Computed values

At the DFT-HSE06 level, Na6LaSb3 (space group Immm) shows a theoretical min. direct gap of 1.03 eV, a crystal density of 3.73 g/cc and a formation energy with respect to competing phases of 74 meV/atom. At the DFT-HSE06 level, K4TeO5 (space group I4) shows a theoretical min. direct gap of 3.54 eV. At the DFT-HSE06 level, Sn4S5 (space group P213) shows a theoretical min. direct gap of 1.79 eV. According to DFT-HSE06, B2P2O7F2 (space group R-3) has a theoretical min. direct gap of 9.23 eV. At the DFT-HSE06 level, zinc-blende InAs (space group F-43m) shows a theoretical min. direct gap of 0.25 eV. In the lab, it shows a band gap of 0.36 eV (cubic, 300 K). According to DFT-HSE06, Sr2GaSbO6 (space group I4/m) has a theoretical min. direct gap of 3.32 eV, a crystal density of 6.32 g/cc and a formation energy with respect to competing phases of 13 meV/atom. Measurements on Sr2GaSbO6 (I4/m) find a density of 6.22 g/cm³ (tetragonal). According to r2SCAN+U, Zn4MoO5 (space group P42/mmc) has a theoretical min. direct gap of 1.27 eV. At the DFT-HSE06 level, Mg6WO8 (space group Cmmm) shows a theoretical min. direct gap of 1.86 eV. According to DFT-HSE06, ZnPbP8 (space group Cmcm) has a theoretical min. direct gap of 0.68 eV. According to r2SCANh, Hg2WO4 (space group C2/c) has a theoretical min. direct gap of 2.96 eV, a theoretical E_gap with SO coupling of 2.81 eV, a crystal density of 9.44 g/cc and a formation energy with respect to competing phases of -35 meV/atom. At the DFT-HSE06 level, CoGeTe (space group P21/c) shows a theoretical min. direct gap of 1.00 eV. In the lab, CoGeTe (orthorhombic, Pbca) shows a band gap of 0.6 eV (approximate). According to DFT-HSE06, HgCdO2 (space group R-3m) has a theoretical min. direct gap of 2.02 eV, a theoretical E_gap with SO coupling of 2.03 eV, a crystal density of 8.61 g/cc and a formation energy with respect to competing phases of -26 meV/atom. At the DFT-HSE06 level, Ti4Ni4Zn2Ge5 (space group I-4) shows a theoretical min. direct gap of 0.89 eV, a crystal density of 6.71 g/cc and a formation energy with respect to competing phases of 137 meV/atom. According to DFT-HSE06, lutetium aluminum garnet (Lu3Al5O12) has a theoretical min. direct gap of 6.66 eV and a theoretical E_gap with SO coupling of 6.62 eV. Measurements on it find an optical gap of 7.5 eV (garnet, Ce3+-activated phosphor host) and an optical gap of 7.28 eV (8 K, host exciton peak). According to DFT-HSE06, Ca2SnGeO6 (space group R3) has a theoretical min. direct gap of 5.32 eV and a theoretical E_gap with SO coupling of 5.11 eV. At the DFT-HSE06 level, spinel CdAl2O4 (space group Fd-3m) shows a theoretical min. direct gap of 4.49 eV. According to r2SCANh, ZnTiO3 (space group P1) has a theoretical min. direct gap of 3.95 eV and a crystal density of 5.24 g/cc. As measured, ZnTiO3 (R-3) has a band gap of 3.1 eV and a density of 5.16 g/cm³. At the HSE06+D3 level, SrCaIn4Sb2As2 (space group P21/m) shows a theoretical min. direct gap of 0.46 eV and a crystal density of 5.68 g/cc. At the r2SCANh level, ZnWO3F2 (space group C2/m) shows a theoretical min. direct gap of 4.90 eV, a theoretical E_gap with SO coupling of 4.70 eV, a crystal density of 5.93 g/cc and a formation energy with respect to competing phases of 45 meV/atom. According to DFT-HSE06, NaPbZrVO6 (space group R3m) has a theoretical min. direct gap of 3.16 eV. According to DFT-HSE06, NaTmF4 (space group P3) (remark: 4f levels left out) has a theoretical min. direct gap of 9.97 eV. At the DFT-HSE06 level, KGaTe2 (space group C2/c) shows a theoretical min. direct gap of 2.11 eV. According to DFT-HSE06, Y3Ga3Al2O12 (space group Ia-3d) has a theoretical min. direct gap of 5.74 eV. According to DFT-HSE06, Mn2GaGe2N5 (space group C222) has a theoretical min. direct gap of 2.61 eV and a theoretical E_gap with SO coupling of 2.38 eV.